DFT results

At the r2SCAN meta-GGA level, SrCaSi [No. 62] shows an enthalpy of formation of -0.5 eV/atom.
According to r2SCAN meta-GGA, LaAuSn [No. 189] has a mass per unit volume of 9.70 g/cm³, a cohesive energy (E_coh) of 4.37 eV/atom and a density of states at the Fermi energy of 0.506 per eV per atom.
At the r2SCAN meta-GGA level, HfCo5 [No. 216] shows a calculated E_g of 0.0 eV.
According to r2SCAN meta-GGA, Ni3S2 [No. 11] (remark: the magnetic order is undecided) has a net magnetization of 0.0 μ_B/atom.
At the r2SCAN meta-GGA level, WMn2B4 [Immm] shows a net magnetization of 0.6 μ_B/atom.
According to r2SCAN meta-GGA, KAg2PS4 [No. 121] has a mass per unit volume of 3.79 g/cm³, an energy above the convex hull of competing phases of -26 meV/atom and a cohesive energy (E_coh) of 3.32 eV/atom.
According to r2SCAN meta-GGA, OsGaGe [No. 129] has a net magnetization of 0.0 μ_B/atom.
According to r2SCAN meta-GGA, V5O11 [No. 2] has a max. atomic moment of 1.34 μB, a saturation magnetization of 0.17 T and an energy by which FM order is favored over the best competing order of 3 meV per magnetic atom.
At the r2SCAN meta-GGA level, NbCoSi [No. 62] shows a mass per unit volume of 7.55 g/cm³, an energy above the convex hull of competing phases of -91 meV/atom, a cohesive energy (E_coh) of 5.97 eV/atom and a density of states at the Fermi energy of 0.25 per eV per atom.
According to vdW-DF3-opt2, half-Heusler HoAuPb has a volume of 26 Å3/atom. In the lab, it shows a volume of 25.27 Å³/atom (diffraction).
At the r2SCAN+D4 level, LiNb2Te4 [P-3m1] shows a calculated E_g of 0.0 eV.
According to GGA-PBE, ScV2B6 [No. 191] has a volume of 8 Å3/atom.
At the r2SCAN meta-GGA level, BaCu2GeS4 [I-42m] shows a net magnetization of 0.0 μ_B/atom.
According to r2SCAN meta-GGA, K11Sb4 [No. 221] has a net magnetization of 0.1 μ_B/atom.
At the r2SCAN meta-GGA level, AuCdGa [No. 189] shows a B_0 of 81 GPa.
At the HSE06 hybrid DFT level, AgGaI4 [Pmn21] shows a calculated E_g of 3.2 eV.
According to GGA-PBE, LaScSb [I4/mmm] has a volume of 29 Å3/atom.
At the GGA-PBE level, Ti2C [No. 227] shows a volume of 13 Å3/atom.
At the r2SCAN+rVV10 level, β-AgGaO2 shows a modulus of rigidity (G) of 15 GPa and a modulus of elasticity in tension of 43 GPa.
At the r2SCAN meta-GGA level, NbCo [No. 221] shows a volume of 15 Å3/atom.
According to HSE06 hybrid DFT, CsAcCdTe3 [No. 63] has a calculated direct gap E_g^dir of 2.48 eV.
At the r2SCAN meta-GGA level, Pb2EuSbO6 [No. 148] shows a calculated direct gap E_g^dir of 0.48 eV.
According to HSE06, on r2SCAN+rVV10's cells, CaMg2N2 [No. 164] has a HSE06 band gap change under 1% in-plane tensile strain of -105 meV.
According to r2SCAN+rVV10, PbGeTe3 [No. 14] has a calculated direct gap E_g^dir of 0.39 eV.
According to r2SCAN+rVV10, In2SnTe2 [No. 166] has a volume of 31 Å3/atom.
At the r2SCAN meta-GGA level, TiAl2 [No. 65] shows a volume of 16 Å3/atom. In the lab, it shows a volume of 16.09 Å³/atom (diffraction).
At the r2SCAN meta-GGA level, RbLuHfO4 [No. 12] shows a net magnetization of 0.0 μ_B/atom.
According to r2SCAN meta-GGA, Ac2MgTiO6 [No. 12] has an enthalpy of formation of -3.6 eV/atom.
According to r2SCAN meta-GGA, LaAg3F12 [R-3] has a calculated E_g of 1.5 eV.
According to HSE06 hybrid DFT, vacancy-ordered double perovskite Rb2PdCl6 [Fm-3m] has a calculated direct gap E_g^dir of 2.30 eV.
According to r2SCAN meta-GGA, EuCuSF [P4/nmm] has a B_0 of 77 GPa.
According to r2SCAN meta-GGA, La2Pd2AgAl5 [No. 72] has a net magnetization of 0.0 μ_B/atom.